Formula & Symmetry & Case & experimental value & Functional & Volume per atom [Å3/atom] \\
\hline
AsCe2Cl2I & P4mm, no. 99 & uniaxial strain ε = +2% along [001] & - & PBEsol & 25.1 \\
AlPt & P4/mmm, no. 123 & - & - & PBEsol & 14.3 \\
O2SSeTe2 & Pm, no. 6 & +1% (001) biaxial strain & - & HSE06+D3 & 20.5 \\
Cd6S3Se4Sn & Cm, no. 8 & +1% (001) biaxial strain & - & PET-OMAD-S (machine-learned potential) & 21.9 \\
In4LiY5 & P4/mmm, no. 123 & uniaxial strain ε = +0.8% along [100] & - & PBEsol & 25.2 \\
KScO2 & P63/mmc & at 10 GPa & - & r2SCAN & 12.7 \\
rhombohedral BaBiO3 & R-3 & -3% uniaxial strain along [0001] & unstrained BaBiO3 (R-3): volume = 16.58 Å³/atom (diffraction) & CHGNet 0.3.0 (machine-learned potential) & 17.0 \\
Ir5Ni & Amm2, no. 38 & at 4 GPa & - & MACE-MPA-0 (machine-learned potential) & 13.8 \\